Simulation summary

According to PBE, Rb2FBr (P4/mbm) has a volume of 32.4 Å³/atom.

At the vdW-DF-cx level, cubic TiSrO3 shows a volume of 11.9 Å³/atom. Measurements on it find a volume of 11.85 Å³/atom (diffraction).

At the r2SCAN level, GeO2 (Pccn) ((001)-plane biaxial strain: +1.5%) shows a mean electron mass of 0.39 m_e.

According to r2SCAN, LiNaSe2 (P3m1) has a density of 3.452 g/cm³, a mean distance to the nearest neighbour of 2.661 Å, a lattice constant a of 4.443 Å and a lattice constant c of 21.14 Å.